| crystal | symmetry | theory | volume per atom [Å³/atom] | expt. |
|---|---|---|---|---|
| W₂Ru₂Cu₃Ni | Fmmm | HSEsol | 12.7 | - |
| tricalcium aluminate (Ca₃Al₂O₆) | I4/mmm | DFT-r2SCAN | 11.5 | Ca3Al2O6 (Pm-3m): volume = 13.43 Å³/atom (diffraction) |
| Ti₂PtGe₂ | P4/mbm | DFT-PBEsol | 15.4 | - |
| Cs₄CuBr₃ | Cmmm | DFT-HSE06 | 50.7 | - |
| ZrGe₃ | Cmcm | PET-OMat-S (machine-learned potential) | 18.8 | - |
| SmRhO₃ | Pnma | DFT-PBEsol | 11.6 | volume = 11.81 Å³/atom (294 K, diffraction) |
| Np₂TaRh₉ | P3̄m1 | DFT (LDA) | 14.7 | - |
| Al | Fm-3m | DFT-r2SCAN | 15.9 | volume = 16.60 Å³/atom (diffraction) |
| La₃AuO₆ | P2/m | DFT-r2SCAN | 15.5 | - |
| Na₃Ba₃SbBi₂ | P6̄2m | vdW-DF-cx | 35.6 | - |
| SnAgAuInBi | P3m1 | PET-MAD-S 1.6 (machine-learned potential) | 28.2 | - |
| Ca₂Cu₃Ge | P6₃/mmc | DFT-PBEsol | 17.0 | - |
| Ca2Ag3AuGe2S8 | P2 | DFT-PBEsol | 21.2 | - |
| AlGa3PAs2Sb | P1 | DFT-HSE06 | 23.6 | - |
| BaHfS3 | R-3c | PET-MAD-S 1.6 (machine-learned potential) | 24.6 | - |
| TlTaF₆ | R3̄m | DFT-PBEsol | 17.0 | - |
| SnGeS₂Se₂ | Cm | rev-vdW-DF2 | 23.0 | - |
| CaTiPbO₅ | P1̄ | DFT-r2SCAN | 13.0 | - |
| Ni₈Cu₃ | C2/m | MACE-MPA-0 (machine-learned potential) | 11.2 | - |
| Sc₂GaAl₂N₅ | F222 | DFT-HSE06 | 12.1 | - |
| CaBe2Ge2-type TbIr₂Si₂ | - | DFT-PBEsol | 16.3 | TbIr2Si2 (I4/mmm): volume = 16.22 Å³/atom (diffraction) |
| CsPS₃ | Immm | DFT-PBEsol | 29.6 | - |
| SmScGe | I4/mmm | DFT-PBEsol | 24.0 | - |
| ordered In₀.₅Ga₀.₅Cu | P4/mmm | DFT-PBEsol | 15.1 | - |